Simulation summary

Compound	Symmetry	System	experiment	Functional	Result
MgZn₅S₆	R3	-	-	LAK	calculated electronic band gap 3.48 eV
LiAg₃	Cmmm	lattice fixed to that of AuAg₃	-	revPBE	near-Fermi-level density of states (DOS, window half-width ≈ 0.2 eV) 0.328 states/eV per atom; average vF 10.33 10⁵ m/s
PdAuBi8	C222	-	-	GGA-PBE	calculated electronic band gap 0.00 eV
Cs₂AgBiBr₆	P4/mmm	-	-	PET-OMat-S (machine-learned potential)	average volume per atom 39.3 Å3/atom
ScAlO₃	I4/mcm	P = 8 GPa	ScAlO3 (Pnma) at ambient pressure: volume 9.30 Å³/atom (diffraction)	WC	average volume per atom 9.1 Å3/atom
ZrGeSiO₆	P2	-	-	PET-OMat-S (machine-learned potential)	average volume per atom 18.6 Å3/atom
Ga4PAsSb2	Pm	+1.2% uniaxial strain along [100]	-	GGA-PBEsol	average volume per atom 25.1 Å3/atom
ordered Mg₀.₃₇₅Cd₀.₆₂₅S₀.₈₇₅Se₀.₁₂₅	P3m1	-	-	MACE-MPA-0 (machine-learned potential)	average volume per atom 25.6 Å3/atom
Hg₂MgZn₃Se₆	Cm	-	-	GGA-PBEsol	formation energy -0.59 eV per atom
Cd₂Bi	P6₃/mmc	-	-	GGA-PBE	near-Fermi-level density of states (DOS, window half-width ≈ 0.2 eV) 0.465 states/eV per atom
skutterudite IrSb₃	-	+1.6% strain applied along the [111] axis	-	MACE-MPA-0+D3(BJ) (machine-learned potential)	total energy per atom referenced to zero strain 2.933 meV per atom; uniaxial normal stress (compression negative) 2.336 GPa
stannite Cu2HgSiTe4	I-42m	+1.5% uniaxial strain along [110], other dimensions held	-	r²SCAN	total energy per atom referenced to zero strain 1.631 meV per atom; uniaxial normal stress (compression negative) 1.136 GPa